Computed values

r²SCAN+SOC run on Pb₃SnS₄ [C2/m], (010)-oriented surface, 6.2 Å slab (remark: doubtful) finished: electron work function = 4.0 eV
LDA run on VNi5P [P4/mmm] finished: atomic volume = 11 Å3/atom
r²SCAN run on Sn₂Ge₅Se₃Te₄ [P1], neutral Te-on-Sn antisite defect (next to 1 Se and 5 Te), 28-atom supercell finished: average outward relaxation of the first-neighbor shell around the defect = 0.126 angstrom, greatest distance moved by any host atom = 0.958 angstrom
HSE06 run on beta-Ti₃Au, Pb atom occupying a Ti lattice site, 1 out of 24 finished: energy of substitution = 1.3 eV
HSE06 run on Mg₅CdS₆ [C2/m], (010)-oriented surface, 11.1 Å slab finished: ionization potential = 5.6 eV
PBEsol run on HgZn₄S₄Se [Imm2] (remark: doubtful) finished: low-frequency dielectric constant = 12
PBEsol run on InGa4AlAs2N4 [P1] finished: atomic volume = 15 Å3/atom
r²SCAN run on NbPt₅Pd₂ [I4/mmm], Mo atom occupying a Nb lattice site, 1 out of 5 finished: N(E) within ~0.4 eV of E_F = 0.892 states/eV per atom
TASK run on Mo₄SSe₂Te₅ [Cm], neutral Mo vacancy (site 3 of 4), 24-atom supercell finished: computed energy gap between occupied and unoccupied states = 0.000 eV
r²SCAN run on Fe₂Zr₂CSi₂ [C2/m], (100)-oriented surface, 4.0 Å slab (remark: doubtful: it includes the strain energy of another functional's geometry) finished: surface energy = 3.0 J m⁻²
r²SCAN run on HgSn₃SbP [P2₁/m], (010)-oriented surface, 6.0 Å slab finished: computed energy gap = 0.0 eV
PBEsol run on TaAu₄ [C2/m], Cr atom occupying a Ta lattice site, 1 out of 6 finished: energy of substitution = -0.2 eV
r²SCAN run on W₂Mo₂Co [Cm], (010)-oriented surface, 6.3 Å slab finished: surface energy = 3.3 J m⁻²
HSE06+D3 run on indium monoselenide [P1̄] (remark: doubtful: it relaxed to a cell whose proportions differ from the given one's by over 8%) finished: computed energy gap = 1.9 eV [experiment: InSe (layered bulk crystal, polytype not specified, R3m): band gap = 1.35 eV (optical transmission)]
HSE06 run on Pd₇Ag₅ [Pmm2] finished: N(E) within ~0.4 eV of E_F = 0.497 states/eV per atom
PET-OMat-S (machine-learned potential) run on TiNb3C2N2 [I4/mmm] finished: Hill-averaged shear modulus G_H = 141.4 GPa, VRH-averaged elastic modulus E = 364.2 GPa, elastic stiffness coefficient c11 = 570.3 GPa, elastic stiffness coefficient c12 = 150.3 GPa, elastic stiffness coefficient c13 = 140.7 GPa, elastic stiffness coefficient c33 = 567.5 GPa